DFT results

crystal; space group; functional; remark; volume [Å³/atom]; measured
TiCu; P-6m2; EAM (force field); doubtful: it relaxed to a cell whose proportions differ from the given one's by over 8%; 15.1; TiCu (P4/mmm): volume = 14.08 Å³/atom (diffraction)